At the DFT-r2SCAN level, Mg2Ti2GaB5 (P-3m1) shows a formation energy of -0.69 eV per atom.

At the DFT-r2SCAN level, the orthorhombic SmAlO3 (121) surface (remark: 4f levels left out) shows a VBM depth below vacuum of 6.68 eV.

According to DFT-r2SCAN, the CsGa3Th3Te3 (0001) surface (P-31m, no. 162) has a surface energy per unit area of 0.21 J m-2.

At the DFT-HSE06 level, NaLiBa3Ca5B6N12 (Cm, no. 8) shows a computed band-gap energy of 3.44 eV.

According to DFT-HSE06, Ca3Cu12SnO16 (C2/m, no. 12) has a mean atomic volume of 10.9 Å³ per atom.

According to DFT-HSE06, NiAs2O6 (P42/mnm, no. 136) has a formation energy of -1.23 eV per atom.

According to DFT-r2SCAN, the (001) surface of Na2Mg4TiF14 (C2/m) has a VBM depth below vacuum of 9.78 eV.

According to DFT-r2SCAN, the defect chalcopyrite CdAl2S4 (100) surface has a surface energy per unit area of 0.66 J m-2.

At the r2SCAN+rVV10 level, GaClF2 (C2/m, no. 12) shows a mean atomic volume of 16.0 Å³ per atom.

According to DFT-HSE06, Ba4Be3SiO6N2 (Pmna, no. 53) has a computed minimum vertical gap between the valence and conduction bands of 4.26 eV.

At the DFT-r2SCAN level, Na2NbIO7 (Imma, no. 74) shows a density of 4.47 g cm⁻³, an energy above the convex hull of competing phases of -6 meV atom⁻¹ and an E_coh of 4.39 eV per atom.

At the derived from HSE06, and from the study of self-trapping (r2SCAN, with the carrier's self-interaction removed), with any spin-orbit correction level, Na14LiCuSi16O16N16 (P1) shows a computed energy gap, corrected for any spin-orbit coupling, minus the depth of the self-trapped hole (STH) state measured from the VBM of 1.73 eV.

According to r2SCAN+rVV10, Cs10Mg7Zn3As10 (P-4m2) has a formation energy of -0.76 eV per atom.

According to DFT-r2SCAN, the PbCd2O4 (010) surface (Pbam, no. 55) has a surface energy per unit area of 0.93 J m-2.

At the DFT-r2SCAN level, Tl2GeO3 (Aem2) shows a computed band-gap energy of 2.55 eV.

According to HSE06+D3, HfO2 (P63/mmc) has a mean atomic volume of 12.5 Å³ per atom. Measurements on HfO2 (P21/c) find a volume of 11.53 Å³/atom (diffraction).

According to DFT-r2SCAN, Sc3Ti2B4N3 (P63mc) has a shear modulus G of 202 GPa and a Young's modulus E of 470 GPa.

At the r2SCAN+U level, AgAuV2O6 (Cmcm, no. 63) shows a net magnetic moment μ of 0.00 μB/atom.

According to DFT-r2SCAN, La4AlBiTe2 (P4/mmm, no. 123) has a density of 6.25 g cm⁻³, an energy above the convex hull of competing phases of 63 meV atom⁻¹, an E_coh of 4.58 eV per atom and an electronic DOS g(EF) of 0.45 per eV per atom.

At the r2SCAN+rVV10 level, the Sr2TaN3 (010) surface (C2/c, no. 15) shows a VBM depth below vacuum of 2.48 eV.

According to DFT-PBEsol, the Nb3Se2S4 (121) surface (P42/n, no. 86) (remark: perhaps lowered by a distortion) has a surface energy per unit area of 0.61 J m-2.

According to QSGW with the vertex, SrPb2SbAs (R3m, no. 160) has a vertex-corrected QSGW band gap of 0.49 eV and a minimum direct band gap from QSGW with vertex corrections of 0.61 eV.

According to DFT-HSE06, Cu2SiO3 (C2/c) has a computed minimum vertical gap between the valence and conduction bands of 3.31 eV.

According to DFT-r2SCAN, Co9Sn4Ge7 (R-3m) has a mean atomic volume of 16.4 Å³ per atom.

According to DFT-r2SCAN, Ti2NbAu2B4 (R-3m, no. 166) (spin polarization neglected) has a mean atomic volume of 11.8 Å³ per atom.

At the DFT-r2SCAN level, Na3Si2B6 (P-3m1, no. 164) shows a mean atomic volume of 13.4 Å³ per atom.

According to RPBE, the (100) surface of Ba3PtTe2 (Fddd) has a H adsorption energy (RPBE) of 0.20 eV.

According to DFT-r2SCAN, GdLuScH3O3 (Imm2, no. 44) has a net magnetic moment μ of 0.00 μB/atom.

At the DFT-HSE06 level, Hf2N2Te (Immm, no. 71) shows a computed minimum vertical gap between the valence and conduction bands of 1.65 eV, a computed energy gap including spin-orbit interaction of 1.54 eV, a density of 8.90 g cm⁻³ and an energy above the convex hull of competing phases of -32 meV atom⁻¹.

At the DFT-r2SCAN level, wurtz-stannite Li2CdGeO4 shows a formation energy of -1.93 eV per atom.

At the HSE06+D3 level, BiBS3 (R-3, no. 148) shows a computed band-gap energy of 1.27 eV.

According to DFT-r2SCAN, Zn2InGaO5 (P63/mmc, no. 194) has a net magnetic moment μ of 0.00 μB/atom.